DFT results

Sr2TiVO6 (space group P4/mmm)
functional: DFT-PBEsol
net moment: 0.06 μB/atom

La$_2$NbO$_8$Ta (space group #3), fixed Lu$_2$TaNbO$_8$ cell
functional: DFT-HSE06
calculated band gap: 5.20 eV

C$_4$GePb$_5$ (space group #160)
functional: MS2
remark: doubtful: it includes the strain energy of another functional's geometry
energy of formation: 1.36 eV/atom

AsK$_3$ (space group #194)
functional: DFT-PBEsol
density: 2.183 g/cm³
mean distance to the nearest neighbour: 3.342 Å
lattice constant a: 5.755 Å
lattice constant c: 10.19 Å
mean distance from the As site to its 11 nearest neighbours: 3.562 Å
experiment: density 2.14 g/cm³, a = 5.79, c = 10.24 Å (DO18)

Mg3SSeTe (space group P3m1, no. 156), [11-20] axis strained uniaxially by -1%
functional: HSE06@PBE
calculated smallest direct gap: 2.104 eV

cubic AlLaO$_3$ (space group #221), +3% strain along [110], no Poisson relaxation
functional: GW (G₀W₀@PBE)
calculated smallest direct gap: 4.621 eV
experiment: unstrained AlLaO3 (perovskite, R-3c): band gap 5.6 eV

Ti3Co3Ge2Si (space group P-6), +0.75% biaxial strain in the (10-10) plane
functional: DFT-PBEsol
lattice constant c: 3.757 Å
density: 6.900 g/cm³
mean distance to the nearest neighbour: 2.404 Å
shortest distance from Si to its first shell of neighbours: 2.289 Å
longest distance from Si to its first shell of neighbours: 2.576 Å
strain normal to the (10-10) plane: -0.641 %

NaSmS2 (space group P4/mmm), -2.4% biaxial strain in the (001) plane
functional: DFT-PBE
net moment: 1.25 μB/atom

C$_5$Ge$_4$Si$_5$ (space group #8), under uniaxial strain of -2.4% in the [100] direction
functional: DFT-r2SCAN
volume: 13.5 Å³/atom

Hg$_6$S$_2$Se$_3$Te (space group #3)
functional: DFT-PBEsol
volume: 25.7 Å³/atom

BaO$_2$SSn (space group #123)
functional: PBE+D3(BJ)
density of states at the Fermi level: 0.135 states/eV per atom

Ti2PdPt (space group Pmm2)
functional: EAM (force field)
bulk modulus: 152 GPa

C$_2$GaTa (space group #186)
functional: PET-OMAD-S (machine-learned potential)
remark: without LO-TO splitting
top optical phonon: 806 cm-1

Bi-IV, sheared by +5.4% between the [010] and [100] axes
functional: DFT-PBE
energy relative to the unstrained cell: 4.566 meV/atom
shear stress: 0.761 GPa

Ni$_3$Te$_2$ (space group #11), (001) biaxial strain, ε = +1%
functional: DFT-PBEsol
longest distance from Ni to its first shell of neighbours: 2.682 Å
strain normal to the (001) plane: -0.812 %

Y3In4N7 (space group C2/m)
functional: DFT-r2SCAN
mean distance from the In site to its 6 nearest neighbours: 2.374 Å

Pb2ZrFeO6 (space group Fm-3m)
functional: DFT-PBE
density: 8.600 g/cm³

Co$_2$Ge$_3$Ni$_2$Si (space group #6)
functional: SevenNet-l3i5 (machine-learned potential)
energy of formation: -0.33 eV/atom

CF$_3$ORb (space group #14)
functional: DFT-r2SCAN
volume: 15.5 Å³/atom

Ba$_3$O$_8$Ti$_3$ (space group #12), under uniaxial strain of +1% in the [100] direction
functional: DFT-PBE
longest distance from O to its first shell of neighbours: 2.069 Å
mean transverse strain: -0.214 %

GaInSb$_2$ (space group #156), (0001) biaxial strain, ε = +2%
functional: DFT-PBEsol
lowest optical phonon at the zone centre (negative if imaginary): 32.60 cm⁻¹

Ti2ZrCN2 (space group P3m1), -1% uniaxial strain along [1-100]
functional: DFT-r2SCAN
density of states within about 0.2 eV of the Fermi level: 0.368 states/eV per atom
energy relative to the unstrained cell: 1.565 meV/atom
uniaxial stress, positive in tension: -4.408 GPa

C$_2$CrTi (space group #166)
functional: DFT-PBE
remark: doubtful
density of states within about 0.4 eV of the Fermi level: 0.585 states/eV per atom

CoNiSi4 (space group R-3m), -1.6% biaxial strain in the (0001) plane
functional: DFT (LDA)
density of states within about 0.4 eV of the Fermi level: 0.193 states/eV per atom

Fe$_3$Pd (space group #65)
functional: DFT (LDA)
net moment: 2.07 μB/atom

HfO$_6$Si$_2$ (space group #21)
functional: DFT-PBE
mean electron mass: 0.57 m_e

Cr$_6$NdY (space group #160)
functional: DFT-PBE
volume: 16.2 Å³/atom

rutile GeO$_2$ (space group #136)
functional: DFT (LDA)
lowest optical phonon at the zone centre (negative if imaginary): 153.6 cm⁻¹
mean electronic relative permittivity: 4.269
long-wavelength refractive index (mean over directions): 2.066
experiment: electronic permittivity 4.1 (in the basal plane), refractive index 2.05 (tetragonal, rutile)

HfSi$_4$Ta$_3$ (space group #6)
functional: PET-OMat-S (machine-learned potential)
lowest optical phonon at the zone centre (negative if imaginary): 111.6 cm⁻¹

c-BN
functional: DFT-r2SCAN
volume: 5.9 Å³/atom
experiment: volume 5.91 Å³/atom (diffraction)

ordered Ba0.5Ca0.5ZrO3 (space group P4/mmm), at 4 gigapascals
functional: RPBE
calculated smallest direct gap: 3.566 eV

In4AlP5 (space group R3m)
functional: DFT (LDA)
volume: 24.1 Å³/atom